OsO2 (Pbcn) by PBEsol → V/N 10.3 Å³/atom; vs experimental value: OsO2 (P42/mnm): volume = 10.75 Å³/atom (diffraction)
CsSb (P3121) by HSE06 with spin-orbit coupling → difference between the direct and fundamental band gaps (HSE06+SOC) 0.13 eV, decrease in the HSE06 bandgap on including SOC 0.14 eV
CrMo₃N₄ (Pm, No. 6) by r2SCAN → ρ 8.45 g/cm3, cohesive energy E_c 5.47 eV/atom, DOS at the Fermi level 0.25 per eV per atom
Mn2Fe2GaN5 (C2) by r2SCAN → formation enthalpy -0.33 eV/atom
Ca(HSO₄)₂·H₂O (C2, No. 5) by r²SCAN+rVV10 → V/N 10.7 Å³/atom
Mn₂HfZrO₆ (R3, No. 146) by HSE06 → calculated bandgap 4.55 eV
K₂CoVCl₆ (R3̄, No. 148) by r²SCAN+U → V/N 23.7 Å³/atom
Fe₅Si₃O₁₂ (R3̄c, No. 167) by r²SCAN+U → formation enthalpy -2.24 eV/atom
PdSi₂Se₅ (Cm, No. 8) by an optimally tuned hybrid with spin-orbit coupling → calculated bandgap 2.15 eV
LiMoP₂O₇ (C2, No. 5) by r²SCAN+U → total magnetic moment per atom 0.00 μ_B/atom
Sr₂GeP₄ (P4̄c2, No. 116) by r2SCAN → formation enthalpy -0.60 eV/atom
Hf₂V₃Al (P6₃/mmc, No. 194) by PBE → formation enthalpy -0.14 eV/atom
KLaTc₂O₆ (Cmmm, No. 65) by r2SCAN → calculated direct band gap 1.62 eV
TlWSe₂Br (Pca2₁, No. 29) by r²SCAN+rVV10 → ρ 8.28 g/cm3, formation energy ΔE_cp relative to the most competing phases 36 meV/atom, cohesive energy E_c 4.24 eV/atom
Li₂LuScO₄ (P2/c, No. 13) by r2SCAN → ρ 5.65 g/cm3, formation energy ΔE_cp relative to the most competing phases 11 meV/atom, cohesive energy E_c 6.06 eV/atom
Cs2BiIO6 (Fm-3m) by r²SCAN+rVV10 → ρ 7.31 g/cm3, formation energy ΔE_cp relative to the most competing phases 78 meV/atom, cohesive energy E_c 3.41 eV/atom
CoFeSiO₄ (Cc, No. 9) by r²SCAN+U → total magnetic moment per atom 0.00 μ_B/atom
RbMn₂AsPo (I4mm, No. 107) by r2SCAN → largest site-resolved magnetic moment 4.10 μB, magnetization 0.00 T, FM stabilisation energy against the most favourable competing order -330.6 meV per magnetic atom
fluorite calcium fluoride by derived from diffusion Monte Carlo on cohesion (with LDA's fixed nodes, against r²SCAN+rVV10) → downward DMC correction to the cohesive energy 0.19 eV/atom
Ac7Pt4As6 (R-3m) by r2SCAN → formation enthalpy -1.53 eV/atom
K2Mo4O13 (P-1) by r2SCAN → calculated bandgap 3.49 eV
Rb₂LiCoF₆ (R3̄m, No. 166) by r²SCAN+U → V/N 13.8 Å³/atom
Ni2SbTe (P-6m2) by r2SCAN → total magnetic moment per atom 0.00 μ_B/atom
Ba₃RhO₅ (P4/mmm, No. 123) by the learned potential PET-OMATPES → energy of the lowest competing structure found relative to the crystal (both relaxed with a machine-learned potential only) 10 meV/atom